Computed values

Task: estimate the PET-MAD-S 1.6 (machine-learned potential) result for N6ScY5 (space group C2/m).
Answer: bulk elastic modulus 150 GPa

Task: estimate the MACE-MPA-0 (machine-learned potential) result for ScURe4 (space group P63mc).
Answer: bulk elastic modulus 231 GPa

Task: estimate the PET-MAD-S 1.6 (machine-learned potential) result for GaHfV (space group P4/nmm).
Answer: bulk elastic modulus 134 GPa

Q: What does SevenNet-0 (machine-learned potential) give for In2OSc4 (space group I4/mmm) (remark: doubtful: it relaxed to a cell whose proportions differ from the given one's by over 8%)?
A: The bulk elastic modulus is 78 GPa.

Task: estimate the DFT-PBEsol result for Ag4Cu5 (space group P3m1).
Answer: bulk elastic modulus 139 GPa

Q: What does GFN1-xTB (tight binding) give for open-framework Si (Si24)?
A: The bulk elastic modulus is 72 GPa.
Experiment gives Si (Cmcm) a bulk modulus of 91 GPa (powder, synchrotron X-ray diffraction in a diamond anvil cell).

Q: What does MACE-MPA-0 (machine-learned potential) give for CuMg2Ni (space group Fm-3m)?
A: The bulk elastic modulus is 73 GPa.

Q: What does DFT-PBEsol give for Cu4Pt7 (space group P-1)?
A: The bulk elastic modulus is 242 GPa.

Q: What does DFT-PBEsol give for MnPdPt4 (space group C2/m) (remark: not the ground state)?
A: The bulk elastic modulus is 239 GPa.

Task: estimate the DFT-PBEsol result for Au6Ba2PdSi (space group R-3m).
Answer: bulk elastic modulus 84 GPa

Task: estimate the DFT-PBEsol result for BeSeTe2Zn2 (space group Cm).
Answer: bulk elastic modulus 57 GPa

Q: What does SevenNet-0 (machine-learned potential) give for Mo4Pt4Ru4Ta3W (space group Immm)?
A: The bulk elastic modulus is 259 GPa.